Stillinger-Weber (force field) predicts that CdHgSeTe (R3m, no. 160) has a G_VRH of 19.51 GPa, an E_Hill of 51.37 GPa, a VRH Poisson's ratio of 0.317, a polycrystalline longitudinal elastic wave velocity vl of 3.226 km/s, a transverse sound velocity vt of the polycrystalline aggregate of 1.672 km/s and a Debye characteristic temperature from elastic data of 177.5 K.
PBEsol predicts that a sheet of Al2TeSe has a directionally averaged hole effective mass (harmonic mean) of 0.221 mₑ.
PBE gives Pd₄Co₂Si₃(010) surface (Amm2, no. 38) (15.5-Å-thick slab) (remark: doubtful: it includes the strain energy of another functional's geometry) a surface energy σ of 2.00 J m-2.
PBE predicts that HfGeSi₂N₄O₂ (P1, no. 1) has an atomic volume of 13.9 A^3/atom.
PBEsol gives the (010) surface of PdSe₂ (palladium diselenide) (Pa-3, no. 205) (9.4-Å-thick slab) a mean nearest-neighbour distance of 2.452 angstrom, a distance between the top and bottom atomic planes of the slab of 7.715 angstrom and a min. internuclear distance of 2.389 angstrom.
When WTe2 (Pmn21) is measured, the work function is 4.9 eV ((001) face, laser ARPES). optB88-vdW predicts that an isolated sheet of WTe₂ (tungsten(IV) telluride) (Pmn2₁, no. 31) (2 monolayers) (remark: doubtful: the result may have an error that comes from the set-up or the analysis) has a work function of 4.50 eV.
SevenNet-l3i5 (machine-learned potential) predicts that Ni₄Pt₂Si₃ (Amm2, no. 38) has an atomic volume of 12.9 A^3/atom.
PBEsol gives HfZr₃Ge₄Si₄ (C222, no. 21) a volumetric mass density of 7.045 g cm⁻³, a mean nearest-neighbour distance of 2.675 angstrom, a lattice parameter along the a axis of 8.727 angstrom, a unit cell dimension b of 9.023 angstrom, a length of lattice vector c of 5.118 angstrom and a mean interatomic distance between zirconium and its 10 nearest neighbouring atoms of 2.847 angstrom.
LDA gives a Hf atom occupying a Ta lattice site (Hf_{Ta}) in YTaC₂ (R-3m, no. 166) (1/7 substitution) a lattice parameter along the a axis of 3.264 angstrom, a length of lattice vector c of 16.53 angstrom, a ⟨d⟩ from the doped site to its 6 NNs of 2.276 angstrom and a change in cell volume per atom of 0.987 %.
LDA predicts that Li₂BiAsO₆ (R3, no. 146) has a ΔHf of -1.69 eV per atom.
rVV10 gives an isolated sheet of Pb₅SnO₆ (Pm, no. 6) (1-layer) (remark: doubtful) a valence band maximum below the vacuum level of 4.39 eV.
Measurements on AlAs (zincblende, F-43m) find an electron affinity of 3.5 eV (298 K). PBE gives WZ aluminium arsenide(10-10) surface (14.0-Å-thick slab) an E_vac − E_CBM of 3.83 eV.
PBEsol gives a P atom occupying a Si lattice site (P_{Si}) (next to 1 Ge and 3 Si) in SiGe (R3m, no. 160) (6.25% phosphorus-substituted, +0.5% equibiaxial strain in (0001) ∥ cubic {111}) a lattice parameter along the a axis of 7.875 angstrom, a length of lattice vector c of 9.525 angstrom, a ⟨d⟩ from the doped site to its 4 NNs of 2.363 angstrom and a change in cell volume per atom of -0.612 %.
r2SCAN gives Ba₂PCl(11-20) surface (R-3m, no. 166) (9.2-Å-thick slab) a valence band maximum below the vacuum level of 3.01 eV.
When bulk SiC (4H, P63mc) is measured, the band gap is 3.2 eV (indirect). HSE06@PBE gives the (10-10) surface of 4H-SiC (P63mc) (5.4 Å film, hydrogen-capped) a computed band-gap energy of 4.20 eV.
PBEsol predicts that neutral antisite Ge on the Si sublattice (Ge_{Si}) (site 4 of 5) in SnGeSi₁₄ (P-42m, no. 111) (32-atom supercell, referenced to the pure elements) has a defect formation energy of 0.02 eV.
r²SCAN+D4 gives a sheet of Bi2InSb3Te9 (Cm) (1 layer) (remark: doubtful) a valence band maximum below the vacuum level of 5.29 eV.
r2SCAN predicts that a (0001) thin film of LaAu₃ (~7 Å thick) has a work function of 3.63 eV.
r2SCAN predicts that Ga₂Al₃As₄Sb(11-20) surface (R3m, no. 160) (8.1-Å-thick slab) has a valence band maximum below the vacuum level of 5.29 eV.
r2SCAN predicts that a neutral missing Nb atom (V_{Nb}) in WC-type niobium(III) nitride (P-6m2, no. 187) (36-atom supercell at -0.8% (0001) epitaxial strain) has a D(E) averaged from about 0.4 eV below to about 0.4 eV above EF of 0.178 states/eV per atom.
PBE+D3 gives a neutral Zn-on-Se antisite in ZnN2H4Se (P21) (32-atom cell, from the pure elements) (remark: doubtful: it includes the strain energy of another functional's geometry) a defect formation energy of 4.27 eV.
PBEsol predicts that CoNi2Cu2 (I4/mmm) has a lattice parameter along the a axis of 2.477 angstrom, a length of lattice vector c of 17.49 angstrom, a volumetric mass density of 9.393 g cm⁻³, a mean nearest-neighbour distance of 2.446 angstrom and a min. internuclear distance of 2.426 angstrom.
PW91 gives orthorhombic palladium monosilicide(010) surface (6.8-Å-thick slab) a work function of 4.60 eV.
PBEsol predicts that CsRb₃Ba₄I₁₂ (Pm, no. 6) has a volumetric mass density of 4.446 g cm⁻³, a mean nearest-neighbour distance of 3.466 angstrom, a lattice parameter along the a axis of 9.087 angstrom, a unit cell dimension b of 5.161 angstrom, a length of lattice vector c of 19.61 angstrom and an angle between the a and c axes of the conventional cell of 90.53 deg.
In experiments on bulk HfSe2 (1T octahedral layered, P-3m1), the band gap is 1.13 eV. HSE06 gives a sheet of 1T-HfSe2 (P-3m1) (3 layers) a computed band-gap energy of 1.05 eV.
vdW-DF gives the (110) surface of rock-salt TiN (Fm-3m) (5.9 Å film) a D(E) averaged from about 0.2 eV below to about 0.2 eV above EF of 0.497 states/eV per atom.
LDA gives IrTeSe (Cm, no. 8) (remark: doubtful: it includes the strain energy of another functional's geometry) a mixing enthalpy with respect to C2/m IrTe₂ and C2/m IrSe₂ of 30.44 meV/atom.
PBE predicts that a neutral missing Si atom (V_{Si}) (next to 1 Co and 3 Ni) in CoNi₂Si₆ (P-3m1, no. 164) (36-atom supercell, referenced to the pure elements) (remark: doubtful: it includes the strain energy of another functional's geometry) has a defect formation energy of 1.46 eV.
PBE predicts that a Cr atom occupying a Mo lattice site (Cr_{Mo}) in HfZrMo₄ (F-43m, no. 216) (25% Cr-doped) has a lattice parameter along the a axis of 7.479 angstrom, a ⟨d⟩ from the doped site to its 6 NNs of 2.628 angstrom and a change in cell volume per atom of -4.381 %.
r2SCAN predicts that Nb₃Ir (Pm-3n, no. 223) has a D(E) averaged from about 0.4 eV below to about 0.4 eV above EF of 0.663 states/eV per atom.
PBE gives an As atom occupying a Ge lattice site (As_{Ge}) in Co₂Ge (dicobalt germanide) (Pnma, no. 62) (25% As-doped) a D(E) averaged from about 0.4 eV below to about 0.4 eV above EF of 0.960 states/eV per atom, a spin polarization near the Fermi level of -18.05 %, a net spin magnetization integrated over the cell of 3.361 μB and a largest on-site spin moment of 0.591 μB.
PBEsol gives Na₂LiRh₃O₆ (C2/m, no. 12) (remark: doubtful) a directionally averaged hole effective mass (harmonic mean) of 3.734 mₑ.